Simulation summary

TiMnCl6, two-dimensional crystal, strained -2.4% along both in-plane axes | PBEsol | net spin moment 0.62 μ_B/atom
Fe7Mn (Cmmm, orthorhombic), +1% isotropic strain within the (010) plane | LDA (VWN) | net spin moment 1.92 μ_B/atom
SrFeVF10 (Pc) | PBE+U | net spin moment 0.00 μ_B/atom
Ag3Co (Imm2) | WC | net spin moment 0.43 μ_B/atom
Fe2Cd2O5 (Cc, monoclinic) | PBE+U | net spin moment 0.00 μ_B/atom
Ni2Mn2N (Cmmm, orthorhombic) | PBEsol | net spin moment 1.22 μ_B/atom
AlMn3C (Pm-3m, cubic) | PBEsol | net spin moment 0.75 μ_B/atom; vs measured: net moment = 0.72 μB/atom (extrapolated to 0 K, from the saturation magnetisation, on an induction-melted alloy)
RuBiO3 (R3m, rhombohedral) | HSE06 | net spin moment 0.20 μ_B/atom
NiCo (R-3m, rhombohedral) | revTPSS | net spin moment 1.14 μ_B/atom; vs measured: NiCo (Fm-3m): saturation moment per atom = 1.2 μB (extrapolated to 0 K and infinite field, magnetic induction)
GdGa3O6 (Cm), +2.4% biaxial strain in the (001) plane | PBE | net spin moment 0.70 μ_B/atom
WTi2ReS8 (P-6m2) | PBE+D3(BJ) | net spin moment 0.04 μ_B/atom
alpha-Fe2O3 (R-3c), +4.5% biaxial strain in the (0001) plane | rSCAN | net spin moment 0.00 μ_B/atom; vs measured: unstrained Fe2O3 (α (hematite), R-3c): saturation moment per atom = 0.002 μB (in a saturating field, along perpendicular to [111], weak ferromagnetic moment of canted antiferromagnet)
LiMgVO4 (Cmcm) | PBE+U | net spin moment 0.00 μ_B/atom
SnAg2Mn (Fm-3m, cubic) | PBEsol | net spin moment 1.03 μ_B/atom
NiCoBi2O6 (C2/c, monoclinic) | PBE+U | net spin moment 0.30 μ_B/atom
Ni3Fe5 (Im-3m, cubic) | SCAN | net spin moment 2.15 μ_B/atom; vs measured: Fe0.625Ni0.375 (alloy): saturation moment per atom = 1.914 μB (2 K, mean moment, mainly fcc)
Cr4NiMgO8 (F-43m, cubic) | PBEsol (remark: doubtful) | net spin moment 0.71 μ_B/atom
Mn2InSb (P-6m2) | PBEsol | net spin moment 1.13 μ_B/atom
CrSe (P6_3/mmc, hexagonal) | LDA (remark: not the ground state) | net spin moment 1.56 μ_B/atom
Co11Ru (Pmm2, orthorhombic) | r2SCAN | net spin moment 1.66 μ_B/atom
Cr4C3N (Pm-3m), on the lattice of Nb4C3N | PBEsol | net spin moment 1.03 μ_B/atom
Ru3Hf (Pm-3m, cubic) | SCAN (remark: doubtful) | net spin moment 0.00 μ_B/atom
hcp Ni (P63/mmc) | LDA | net spin moment 0.62 μ_B/atom; vs measured: Ni (Fm-3m): saturation moment per atom = 0.6 μB (bulk value)
Ba2TiRuO6 (P4/mmm), at 6 GPa | PBE | net spin moment 0.06 μ_B/atom